At the HSEsol level, NaNCO in R3m, No. 160 shows a calculated min. direct gap of 6.074 eV.

At the LDA level, β-SiC shows an electron effective mass of 0.28 mₑ. Experiment gives it an electron mass of 0.345 m_e (cubic, average mass at X valley).

According to PET-OMat-S (machine-learned potential), ScInN2 in R-3m (remark: without LO-TO splitting) has a maximum zone-center phonon frequency (no LO-TO splitting) of 600 cm^-1.

According to SevenNet-l3i5 (machine-learned potential), Ag (+0.75% (001) biaxial strain) has an E(ε) − E(0) of 0.407 meV atom⁻¹ and a mean in-plane normal stress in the tension-positive convention of 0.470 GPa.

At the LDA level, rock-salt SrS in Fm-3m shows a hole effective mass mh* harmonically averaged over directions of 0.477 mₑ.

At the BLYP level, Nb2CGa MAX phase in P6_3/mmc, No. 194 shows an E_f of -0.54 eV atom⁻¹.

At the PET-OMat-S+D3(BJ) (machine-learned potential) level, AlAs shows an average κL at 300 K of 76.18 W/m-K and a κl,avg (300 K, no isotope scattering) of 76.18 W/m-K. Experiment gives it a thermal conductivity of 0.8 W/(cm K) (zincblende).

At the PBE+rVV10L level, Ta2Re3 in R-3m, No. 166 shows a mean atomic volume of 16.0 Å^3/atom.

According to PET-OMAD-S (machine-learned potential), alpha-Zr in P6_3/mmc, No. 194 has a Voigt–Reuss–Hill shear modulus of 28.73 GPa, a modulus of elasticity (Hill average) of 77.69 GPa, a second-order elastic constant C11 of 122.0 GPa, a second-order elastic constant C12 of 66.40 GPa, a second-order elastic constant C13 of 64.92 GPa and a second-order elastic constant C33 of 155.7 GPa. Experiment gives Zr (P63/mmc) a shear modulus of 35.8 GPa (polycrystal), a Young's modulus of 98 GPa (hcp), a C11 of 143.4 GPa (hcp, single crystal, 298 K), a C12 of 73 GPa (hexagonal, single crystal, 298 K), a C13 of 65.3 GPa (single crystal, ultrasonic) and a C33 of 165 GPa (hcp, single crystal).

At the PBE level, B2 YAu shows a mean atomic volume of 23.4 Å^3/atom. Measurements on it find a volume of 22.54 Å³/atom (diffraction).

At the HSE06@PBE level, rocksalt SrO (biaxially strained by +1% in the (111) plane, cell otherwise fixed) shows a calculated min. direct gap of 5.105 eV. In the lab, unstrained SrO (NaCl type, Fm-3m) shows a smallest direct gap of 5.79 eV (single crystal, 2 K, direct gap at X point).

According to PBE, delta-TiH2 in Fm-3m, No. 225 has a mean atomic volume of 7.2 Å^3/atom. Experiment gives TiH2 (Fm-3m) a volume of 7.42 Å³/atom (diffraction).

According to PBEsol, ordered W0.625Mo0.375 in R32, No. 155 has a min. optical phonon freq. at Γ (imag. as negative) of 107.1 cm^-1, a phonon-limited in-plane resistivity ρab at 300 K of 16.75 μΩ-cm, a phonon-induced electrical resistivity in the c direction at 300 K of 16.67 μΩ-cm, an electron-phonon coupling strength λ of 0.318 and an electron mean free path (EMFP) at 300 K of 8.568 nm.

At the PBE+D3(BJ) level, ordered AlP0.5As0.5 in P-4m2, No. 115 shows a hole effective mass mh* harmonically averaged over directions of 0.292 mₑ.

According to TPSS, Sc2GaAlN4 in R3m, No. 160 has a mean atomic volume of 10.3 Å^3/atom.

At the LDA level, tetragonal CaWO4 shows a mean atomic volume of 12.2 Å^3/atom. In the lab, CaWO4 (I41/a) shows a volume of 13.03 Å³/atom (diffraction).

According to PBEsol, Ti2CuGa in P4/mmm, No. 123 has a K0 of 137 GPa.

According to LDA, ReAl2 in P63/mmc has a mean atomic volume of 15.8 Å^3/atom.

According to r2SCAN+rVV10, MgO has a mean atomic volume of 9.2 Å^3/atom. In the lab, MgO (Fm-3m) shows a volume of 9.31 Å³/atom (296 K, diffraction).

According to PET-OMAD-S (machine-learned potential), TiWTaAl in F-43m, No. 216 (cell parameters taken from TiWMoAl) (remark: without LO-TO splitting) has a maximum zone-center phonon frequency (no LO-TO splitting) of 343 cm^-1.

At the GW (G₀W₀@PBE) level, GaAlO3 in R3m, No. 160 shows a calculated energy gap of 3.86 eV. Experiment gives GaAlO3 (alloy, R-3c) a band gap of 6.45 eV (film, XPS energy-loss onset).

At the HSE06@PBE level, ordered Ga0.5Al0.5N in R-3m, No. 166 (+1.6% [0001] uniaxial strain, lateral dimensions fixed) shows a calculated energy gap of 3.40 eV.

According to PET-OMAD-S (machine-learned potential), TiV2B6 in R-3m has an E_f of -0.90 eV atom⁻¹.

At the PET-OMAD-S (machine-learned potential) level, OsO2 in P42/mnm (at 2.5 GPa) shows a Voigt–Reuss–Hill shear modulus of 80.26 GPa, a modulus of elasticity (Hill average) of 221.0 GPa, a second-order elastic constant C11 of 315.5 GPa, a second-order elastic constant C12 of 293.4 GPa, a second-order elastic constant C13 of 225.3 GPa and a second-order elastic constant C33 of 636.9 GPa.

At the r2SCAN+D3(BJ) level, RbN3 in P4/mmm, No. 123 (biaxially strained by +3% in the (100) plane, cell otherwise fixed) shows a calculated energy gap of 4.16 eV.

According to SevenNet-l3i5 (machine-learned potential), VNbCN in P3m1, No. 156 has a second-order elastic constant C44 of 91.91 GPa, a Voigt-Reuss-Hill Poisson ratio ν_VRH of 0.357, a longitudinal sound speed in the polycrystalline material of 8.145 km s⁻¹, a transverse sound velocity vt of the polycrystalline aggregate of 3.840 km s⁻¹ and a Debye temperature from elastic constants of 593.7 K.

According to optB88-vdW, CsBi2 in Fd-3m, No. 227 has a mean atomic volume of 40.6 Å^3/atom.

At the PBE level, GaN (-3% [0001] uniaxial strain, lateral dimensions fixed) shows an E(ε) − E(0) of 13.04 meV atom⁻¹ and an axial stress under uniaxial loading (tensile positive) of -11.55 GPa.

At the WC level, purple plague (AuAl2) in Fm-3m, No. 225 (+2% (001) biaxial strain) shows a mean density of states in a window of roughly ±0.2 eV centred on EF of 0.304 states/eV per atom and an average Fermi velocity of 10.57 10⁵ m/s.

At the PBE level, Pt shows a mean density of states in a window of roughly ±0.4 eV centred on EF of 1.556 states/eV per atom, a Voigt–Reuss–Hill shear modulus of 54.58 GPa, a modulus of elasticity (Hill average) of 152.6 GPa, a second-order elastic constant C11 of 307.9 GPa, a second-order elastic constant C12 of 220.8 GPa and a second-order elastic constant C44 of 63.46 GPa. Measurements on it find a shear modulus of 64 GPa (approximate, sample dependent), a Young's modulus of 170 GPa (fcc, 293 K), a C11 of 346.7 GPa (fcc, 298 K), a C12 of 254 GPa (extrapolated to 0 K) and a C44 of 76.5 GPa (single crystal, 300 K).

At the PBEsol level, Ti2CN in R-3m (on the lattice of Hf2CN) shows a calculated energy gap of 0.00 eV.

According to PBE, HfMoN in P3m1, No. 156 has a mean density of states in a window of roughly ±0.2 eV centred on EF of 0.307 states/eV per atom and an average Fermi velocity of 5.769 10⁵ m/s.